DFT results

Experiment gives Co (Fm-3m) a mean surface energy of 1.95 J/m² (solid-vapour, near melting point). According to MACE-MPA-0 (machine-learned potential), the (001) facet of fcc cobalt (t_film = 8.8 Å) has a surface energy of 2.63 J/m².
When SiO2 (amorphous) is measured, the electron affinity is 0.9 eV (300 K, approximate). According to PBEsol, the (001) surface of moganite (SiO2) (space group C2/c) (10.3 Å film) has an electron affinity of 4.80 eV.
At the PW91 level, ordered NbSe1.75Te0.25 (space group P3m1) (remark: doubtful) shows a density of states within about 0.4 eV of the Fermi level of 0.740 states/eV per atom.
At the rev-vdW-DF2 level, the Fe_Mo defect in 3R-molybdenum ditelluride (with 25% iron) shows a net spin moment of the cell of 2 μB and a largest spin moment on one atom of 1.938 μB.
At the MACE-MPA-0 (machine-learned potential) level, the (10-11) surface of Rb2CO3 (space group P63/mcm) (6.1 Å film) shows a surface energy of 0.27 J/m².
At the r2SCAN level, ordered Mg0.5Zn0.5S0.75Se0.25 (space group Pmm2) shows a mean electron effective mass of 0.22 electron masses.
According to PBEsol, the Ni_Cr defect in a sheet of CrOCl (chromium(III) oxychloride) (substitution level 1/8) (remark: doubtful) has a net spin moment of the cell of 18 μB and a largest spin moment on one atom of 2.278 μB.
According to PBE+rVV10L, TaNbN (space group P3m1) has a density of states within about 0.4 eV of the Fermi level of 0.414 states/eV per atom.
At the LDA level, Co2ZrSi2 (space group I4/mmm) shows a theoretical band gap of 0.00 eV.
At the vdW-DF-C09 level, the (11-20) facet of MgCdZnO3 (space group P3m1) (t_film = 8.4 Å) shows a theoretical band gap of 1.20 eV.
At the LDA level, the (110) facet of V2CN (space group P4/mmm) (t_film = 10.3 Å) shows a density of states within about 0.2 eV of the Fermi level of 0.655 states/eV per atom.
At the r2SCAN level, an isolated sheet of HfSSe (space group P3m1) (1 monolayer) (remark: doubtful: it includes the strain energy of another functional's geometry) shows a formation energy of -1.68 eV per atom.
Experiment gives the (10-10) surface of GaN (P63mc) an electron affinity of 4.06 eV ((10-10) face, scanning tunnelling spectroscopy in vacuum). According to r2SCAN, the (10-10) facet of wurtzite gallium(III) nitride (space group P63mc) (t_film = 8.3 Å) has an electron affinity of 3.88 eV.
According to PBEsol, the (11-20) facet of Sc2In (space group P63/mmc) (t_film = 10.0 Å) has a theoretical band gap of 0.00 eV.
According to PET-OMAD-S (machine-learned potential), the (11-20) surface of TaNbCN (space group R3m) (9.4 Å film) has a surface energy of 2.92 J/m².
At the vdW-DF-cx level, HfTi2N3 (space group I4/mmm) (remark: doubtful: it includes the strain energy of another functional's geometry) shows a formation energy of -1.97 eV per atom.
At the PBE level, Y2Sc2AlN5 (space group Cm) shows a theoretical widest gap near the Fermi level of 0.474 eV and a theoretical gap between filled and empty levels of 0.474 eV.
At the PBEsol level, the (100) facet of Ca2CuO2Cl2 (calcium copper oxychloride) (space group I4/mmm) (t_film = 9.6 Å) shows a mean distance to the nearest neighbour of 2.275 Å, a distance between the film's outermost nuclei of 7.812 Å and a shortest distance between two atoms of 1.905 Å.
According to PBE, Cs2NaLiSiO4 (space group P1) has a mean electron effective mass of 0.44 electron masses.
According to LDA, a neutral C interstitial in delta-TiH2 (space group Fm-3m) (48-atom cell) has a density of states within about 0.4 eV of the Fermi level of 0.467 states/eV per atom.
At the LDA level, the Cd_Au defect in K3Au3Sb2 (space group R-3m) (substitution level 1/12) (remark: doubtful: a missing or small moment may come from starting with too little spin, or none) shows a net spin moment of the cell of 0.000 μB and a largest spin moment on one atom of 0.000 μB.
According to vdW-DF, spinel cadmium chromite has a largest spin moment on one atom of 2.856 μB.
According to LDA, ordered Mg0.5Cd0.25Zn0.25S (space group Pm) has a volume of 22.0 Å³ per atom.
At the r2SCAN level, the (001) surface of beta-Ag2Te (space group P21/c) (11.4 Å film) shows a surface energy of 0.42 J/m².